Computed values

| crystal | symmetry | system | functional | remark | result | measured |
|---|---|---|---|---|---|---|
| Zn3S2Se | I-4m2 | -0.5% biaxial strain in the (100) plane | r2SCAN0 | - | calculated energy band gap 3.96 eV | - |
| ZnAs2 | Pna21 | on the lattice of ZnP2 | HSEsol+SOC | - | calculated lowest direct bandgap 2.157 eV | unstrained ZnAs2 (P21/c): band gap = 1.05 eV (a direct gap, at an unstated temperature, from exciton absorption spectra) |
| NbCo2Zn | Fm-3m | -1.2% biaxial strain in the (001) plane | HSE | - | magnetic moment per atom 0.78 μ_B/atom | - |
| KGeAs | P63mc | on the lattice of KGeP | HSEsol | - | calculated energy band gap 1.30 eV | - |
| BaSrCu3O5 | Amm2 | -2% biaxial strain in the (001) plane | r²SCAN | - | atomic volume 13.8 Å³ per atom | - |
| K2SnSe3 | P-1 | -1.5% biaxial strain in the (001) plane, other dimensions held | HSE | - | calculated lowest direct bandgap 2.643 eV | - |
| YRuPO | P4/nmm | - | rMS-RPBEl | - | near-Fermi-level density of states (DOS, window half-width ≈ 0.2 eV) 0.304 states/eV per atom | - |
| SnZrCl6 | R-3 | on the lattice of SnZrBr6 | r²SCAN | without LO-TO splitting | highest-frequency Γ mode without LO–TO splitting 317 cm-1 | - |